DFT results

Formula & Space group & System & Theory & Result & observed \\
\hline
ordered Sn0.6Ge0.2Si0.2 & R3m & -1% (0001) biaxial strain & DFT-PBE & unit cell dimension a 4.376 Å; c-axis length 54.31 Å; volumetric mass density 5.053 g/cm^3; average distance from each atom to its closest neighbor 2.625 Å; smallest first-neighbour distance of tin 2.633 Å; longest center-to-vertex distance in the Sn coordination polyhedron 2.886 Å & - \\
FeNiN & P4/mmm & - & DFT-PBE & unit cell dimension a 2.805 Å; c-axis length 3.724 Å; volumetric mass density 7.284 g/cm^3; average distance from each atom to its closest neighbor 1.902 Å; smallest first-neighbour distance of nickel 1.862 Å; longest center-to-vertex distance in the Ni coordination polyhedron 1.862 Å & a = 2.83, c = 3.713 Å (filled-up AuCu I type (tP3)) \\
Nb6InSn & Pm-3 & - & DFT-PBEsol & unit cell dimension a 5.256 Å; volumetric mass density 9.043 g/cm^3; average distance from each atom to its closest neighbor 2.683 Å & - \\
Gd3SnGe4 & P-62c & - & PBE+U & unit cell dimension a 7.105 Å; c-axis length 8.626 Å & - \\
MnVAlSn2 & Cmce & - & DFT-PBE & unit cell dimension a 5.587 Å; unit-cell parameter b 18.76 Å; c-axis length 6.768 Å & - \\
AgCu2In & F-43m & at p = 6 GPa & DFT (r2SCAN) & unit cell dimension a 6.179 Å; volumetric mass density 9.847 g/cm^3; average distance from each atom to its closest neighbor 2.676 Å; smallest first-neighbour distance of copper 2.676 Å; longest center-to-vertex distance in the Cu coordination polyhedron 2.676 Å; change in cell volume -4.515 % & - \\
Tl2ZnTiS4 & C2/m & - & DFT-PBE & unit cell dimension a 14.86 Å; unit-cell parameter b 3.609 Å; c-axis length 6.708 Å; volumetric mass density 6.049 g/cm^3; average distance from each atom to its closest neighbor 2.590 Å; β angle of the conventional unit cell 97.08 deg & - \\
Sc2GaAlO6 & R3 & - & DFT (LDA) & unit cell dimension a 5.061 Å; c-axis length 13.61 Å; volumetric mass density 4.663 g/cm^3; average distance from each atom to its closest neighbor 1.929 Å & - \\
low quartz (silicon(IV) oxide) & - & at p = 1.5 GPa & DFT (LDA) & unit cell dimension a 4.806 Å; c-axis length 5.327 Å; volumetric mass density 2.808 g/cm^3; average distance from each atom to its closest neighbor 1.611 Å; smallest first-neighbour distance of oxygen 1.611 Å; longest center-to-vertex distance in the O coordination polyhedron 1.618 Å & SiO2 (quartz, P3221) at ambient pressure: a = 4.91, c = 5.41 Å (powder, natural mineral in iron ore, XRD Rietveld refinement); SiO2 (α-quartz (low quartz), P3121) at ambient pressure: density = 2.65 g/cm³ \\
Sn7Si5 & P3m1 & -1.2% [11-20] uniaxial strain & DFT-PBEsol & unit cell dimension a 4.254 Å; c-axis length 21.50 Å; volumetric mass density 4.831 g/cm^3; average distance from each atom to its closest neighbor 2.584 Å; smallest first-neighbour distance of tin 2.593 Å; longest center-to-vertex distance in the Sn coordination polyhedron 2.785 Å & - \\
Cd2Si2P3I3 & Cm & at p = 1 GPa & rev-vdW-DF2 & unit cell dimension a 20.90 Å; unit-cell parameter b 3.714 Å; c-axis length 6.486 Å; volumetric mass density 5.198 g/cm^3; average distance from each atom to its closest neighbor 2.588 Å; smallest first-neighbour distance of silicon 2.349 Å & - \\
CdHgZn6S8 & P3m1 & - & DFT-PBEsol & unit cell dimension a 3.857 Å; c-axis length 25.59 Å; volumetric mass density 4.846 g/cm^3; average distance from each atom to its closest neighbor 2.351 Å & - \\
hexagonal cadmium(II) telluride & - & - & DFT-PBEsol & unit cell dimension a 4.585 Å; c-axis length 7.519 Å; volumetric mass density 5.822 g/cm^3; average distance from each atom to its closest neighbor 2.811 Å & a = 4.57, c = 7.47 Å (wurtzite, 298 K), density = 5.9 g/cm³ (wurtzite, 300 K) \\
WMoGe2Si2 & Amm2 & +2% (001) biaxial strain & DFT (r2SCAN) & unit cell dimension a 4.708 Å; unit-cell parameter b 4.713 Å; c-axis length 7.936 Å; volumetric mass density 9.075 g/cm^3; average distance from each atom to its closest neighbor 2.608 Å; smallest first-neighbour distance of germanium 2.590 Å & - \\
AgCuBr2 & P-4m2 & - & PBE+D3(BJ) & unit cell dimension a 4.036 Å; c-axis length 5.777 Å; volumetric mass density 5.843 g/cm^3; average distance from each atom to its closest neighbor 2.649 Å & - \\
Pt2Ni3Ge2Si3 & P3m1 & at p = 3 GPa & DFT (r2SCAN) & unit cell dimension a 3.651 Å; c-axis length 12.86 Å; volumetric mass density 8.903 g/cm^3; average distance from each atom to its closest neighbor 2.379 Å; smallest first-neighbour distance of silicon 2.320 Å; longest center-to-vertex distance in the Si coordination polyhedron 2.601 Å & - \\
elemental iron (Fe) & Im-3m & - & DFT (LDA) & unit cell dimension a 2.750 Å; volumetric mass density 8.917 g/cm^3; average distance from each atom to its closest neighbor 2.382 Å & a = 2.866 Å (bcc, polycrystal, 298 K, high-purity vacuum-melted iron), density = 7.86 g/cm³ (bc cubic, 293 K) \\
silver(I) nitrite (AgNO2) & Imm2 & - & r2SCAN+D3(BJ) & unit cell dimension a 3.191 Å; c-axis length 5.124 Å; volumetric mass density 4.942 g/cm^3; average distance from each atom to its closest neighbor 1.509 Å & a = 3.528, b = 6.172, c = 5.181 Å (diffraction, on the paper's own axes), density = 4.453 g/cm³ \\
Al4ZrC4 & P-3m1 & at 8 GPa & DFT (r2SCAN) & unit cell dimension a 3.297 Å; c-axis length 21.68 Å; volumetric mass density 4.022 g/cm^3; average distance from each atom to its closest neighbor 2.014 Å; smallest first-neighbour distance of aluminum 1.890 Å; longest center-to-vertex distance in the Al coordination polyhedron 2.147 Å & Al4ZrC4 (P-3m1) at ambient pressure: a = 3.325, c = 21.972 Å (X-ray powder diffraction) \\
Ca2Cu6P5 & I4/mmm & +2% (001) biaxial strain & DFT-PBE & unit cell dimension a 4.093 Å; c-axis length 24.26 Å; volumetric mass density 5.036 g/cm^3; average distance from each atom to its closest neighbor 2.462 Å; smallest first-neighbour distance of calcium 3.079 Å; longest center-to-vertex distance in the Ca coordination polyhedron 3.198 Å & unstrained Ca2Cu6P5 (tetragonal, single and double Cu-P layers, I4/mmm): a = 4.017, c = 24.663 Å (300 K, powder XRD) \\
ordered AlP0.8As0.2 & I-4 & - & DFT-PBEsol & unit cell dimension a 8.714 Å; c-axis length 5.512 Å; volumetric mass density 2.648 g/cm^3; average distance from each atom to its closest neighbor 2.377 Å; smallest first-neighbour distance of phosphorus 2.369 Å; longest center-to-vertex distance in the P coordination polyhedron 2.374 Å & - \\
Pb3Ge2Si & P3m1 & at p = 1 GPa & DFT-PBE & unit cell dimension a 4.478 Å; c-axis length 10.99 Å; volumetric mass density 6.918 g/cm^3; average distance from each atom to its closest neighbor 2.732 Å; smallest first-neighbour distance of germanium 2.752 Å; longest center-to-vertex distance in the Ge coordination polyhedron 2.769 Å & - \\
Ag9InSnBi & Amm2 & - & DFT-PBEsol & unit cell dimension a 4.181 Å; unit-cell parameter b 5.975 Å; c-axis length 17.81 Å; volumetric mass density 10.55 g/cm^3; average distance from each atom to its closest neighbor 2.904 Å; smallest first-neighbour distance of silver 2.877 Å & - \\
InGa2AlAs4 & Pm & - & DFT-PBEsol & unit cell dimension a 5.758 Å; unit-cell parameter b 4.080 Å; c-axis length 8.178 Å; volumetric mass density 5.022 g/cm^3; average distance from each atom to its closest neighbor 2.473 Å; β angle of the conventional unit cell 90.04 deg & - \\